Within HSE, Sc2CuAgSn2S6 [Cm] is found to have a volume of 22 A^3/atom.
C15 LaCo2 [#227] was studied in r²SCAN, where its volume equals 16 A^3/atom.
C4 Ta1 Ti2 W1 [#156] was studied in PET-OMat-S (machine-learned potential), where its volume equals 11 A^3/atom.
Within GGA-PBEsol, As1 Br1 Ca1 Mg1 [#129] is found to have a volume of 24 A^3/atom.
Cl1 In1 [#63] was studied in r²SCAN, where its volume equals 30 A^3/atom. Experimentally, Cl1 In1 (P213) has a volume of 29.56 Å³/atom (diffraction).
Ge2 Hf1 N2 Zr3 [#156] was studied in MACE-MPA-0 (machine-learned potential), where its volume equals 16 A^3/atom.
wurtzite MgO [#186] was studied in HISS, where its volume equals 12 A^3/atom. Measurements on MgO (Fm-3m) find a volume of 9.34 Å³/atom (300 K, diffraction).
Within optB88-vdW, La2 Pt1 Te1 [#166] is found to have a volume of 31 A^3/atom.
Within HISS, delta′-NbN [#194] (+1.5% uniaxial strain along [1-100]) is found to have a volume of 10 A^3/atom. Measurements on unstrained NbN (P63/mmc) find a volume of 10.55 Å³/atom (diffraction).
Mo3 S6 Te2 Ti1 [#156] (-1.5% biaxial strain in the (0001) plane) was studied in HSE06+D3(BJ), where its volume equals 18 A^3/atom.
Within r2SCAN+SOC, Au1 Nb3 [#223] (+3% biaxial strain in the (111) plane) is found to have a volume of 18 A^3/atom. In experiments on unstrained Au1 Nb3 (Pm-3n), the volume is 17.73 Å³/atom (diffraction).
NiCo [Fddd] was studied in PET-OMat-S (machine-learned potential), where its volume equals 11 A^3/atom.